First-principles data

Crystal, Symmetry, experiment, Functional, Remark, Enthalpy of formation [eV/atom]
Au-In compound AuIn, "P6_3/mmc, No. 194", AuIn (phase not stated): formation enthalpy = -10.8 kcal/mol (298.15 K), RPA@r²SCAN, -, -0.2
ordered Cd0.5Zn0.5S0.75Se0.25, "P3m1, No. 156", -, DFT-PBEsol, -, -0.7
cubic Laves phase NbCr2, -, "formation enthalpy = -8.701 kJ/mol, or -0.03006 eV/atom (drop solution calorimetry)", r²SCAN+rVV10, -, 0.1
Ba-Sr-Ag-Bi compound BaSrAgBi, "F-43m, No. 216", -, DFT (r2SCAN), -, -0.8
ordered Ba0.5Sr0.5SnTe2, "P2/m, No. 10", -, OFR2, -, -1.0
K4InIBr4, I4/m, -, WC, doubtful: it includes the strain energy of another functional's geometry, -1.6
Zn-Cu compound ZnCu3, "Fm-3m, No. 225", ZnCu3 (phase not stated): formation enthalpy = -30.1 kJ/mol (298 K), DFT (r2SCAN), -, 0.0
Cr-Rh compound CrRh, "Pmma, No. 51", -, RPA@PBEsol, doubtful: it includes the strain energy of another functional's geometry, -0.1
zinc diphosphide, "Pna2_1, No. 33", ZnP2 (phase not stated): formation enthalpy = -101.7 kJ/mol (298 K), BEEF-vdW, -, -0.3
Sc-Rh-Pd compound Sc2RhPd, "P4/mmm, No. 123", -, DFT (r2SCAN), -, -1.0
Ta-Ir-Al compound TaIrAl, "P-62m, No. 189", -, hybrid DFT (HSE06), doubtful: it includes the strain energy of another functional's geometry, -0.8
InS, F-43m, InS (Pnnm): formation enthalpy = -138.1 kJ/mol (298.15 K), PET-OMat-S (machine-learned potential), doubtful: it includes the strain energy of another functional's geometry, -0.3
TaAl2W6Ti3, Imm2, -, vdW-DF, doubtful: it includes the strain energy of another functional's geometry, -0.1
PbSeS, "Ima2, No. 46", -, BEEF-vdW, -, -0.4
TiNbCu4Al2, Pmm2, -, DFT (LDA), doubtful: it includes the strain energy of another functional's geometry, -0.1
Nb10CoIr, C2/m, -, hybrid DFT (HSE06), -, -0.1
FeRh2Sn, I4/mmm, -, DFT-PBEsol, not the ground state, -0.2
TaSi4C5, Cm, -, hybrid DFT (HSE06), -, 0.7
ScHOSe, "P2_1/m, No. 11", -, r²SCAN+D3(BJ), doubtful: it includes the strain energy of another functional's geometry, -2.0
Ag2GeS3, "Cc, No. 9", "Ag2GeS3 (Cmc21): formation enthalpy = -0.342 eV/atom (298 K, EMF)", DFT (r2SCAN), -, -0.3
Tl2ZrBr5I, "I4mm, No. 107", -, PET-MAD-S 1.6 (machine-learned potential), -, -1.4
Ge3Sc2Se2Te4, "R3m, No. 160", -, r²SCAN+rVV10, -, -0.7
Ti-Ru-Al compound Ti3Ru4Al, "R-3m, No. 166", -, rev-vdW-DF2, doubtful: it includes the strain energy of another functional's geometry, -0.8
ordered Sn0.5Ge1.5Pb3, "I-4m2, No. 119", -, hybrid DFT (HSE06), -, 0.3